DFT results

We ran r²SCAN on Ti3VWC5 (R3m) and found that its volume is 10 Å³ per atom.
We ran PET-OMAD-S+D3(BJ) (machine-learned potential) on In2SeS (P-6m2) (ε_[11-20] = -1%, uniaxial) and found that its volume is 26 Å³ per atom.
We ran GGA-PBE on NaInClI (R3m) (P = 2 GPa) and found that its volume is 30 Å³ per atom.
When HfZr2NbO8 (I-4) (ε_[001] = -3%, uniaxial) is calculated with GGA-PBE, the volume is 11 Å³ per atom.
When ScIn2AlN4 (Cmmm) is calculated with r²SCAN, the volume is 11 Å³ per atom.
We ran GGA-PBE on tetragonal NaNbO3 (P4/mbm) ((110) biaxial strain, ε = -1%) and found that its volume is 12 Å³ per atom. When unstrained NaNbO3 (Pbcm) is measured, the volume is 11.89 Å³/atom (diffraction).
When pyrite-type NiAs2 (Pa-3) is calculated with PET-OMat-S (machine-learned potential), the volume is 16 Å³ per atom. When it is measured, the volume is 16.01 Å³/atom (diffraction).
When MnCoPdNi (Pmm2) ((010) biaxial strain, ε = +2%) is calculated with GGA-PBEsol, the volume is 12 Å³ per atom.
When In4GaP3Sb2 (R3m) ((11-20) biaxial strain, ε = -1.5%) is calculated with SevenNet-0 (machine-learned potential), the volume is 29 Å³ per atom.
When In6BAs7 (R3m) is calculated with GGA-PBE, the volume is 27 Å³ per atom.
When 2H-SiC (P63mc) (+0.75% biaxial strain in the (0001) plane) is calculated with GGA-PBE, the volume is 11 Å³ per atom. Experimentally, unstrained SiC (P63mc) has a volume of 10.34 Å³/atom (diffraction).
We ran r²SCAN on EuAgAs (P6_3/mmc) (remark: doubtful: the cell isn't fully relaxed) and found that its volume is 24 Å³ per atom. In experiments on EuAgAs (P63/mmc), the volume is 23.86 Å³/atom (diffraction).
We ran PET-MAD-S 1.6 (machine-learned potential) on CaY6Li (P-6m2) and found that its volume is 33 Å³ per atom.
When GeSnO4 (Pmn2_1) is calculated with MACE-MPA-0 (machine-learned potential), the volume is 11 Å³ per atom.
When Cu2In3 (C2/m) is calculated with r²SCAN, the volume is 19 Å³ per atom.
We ran GGA-PBEsol on CrMnTe2 (P-3m1) and found that its volume is 21 Å³ per atom.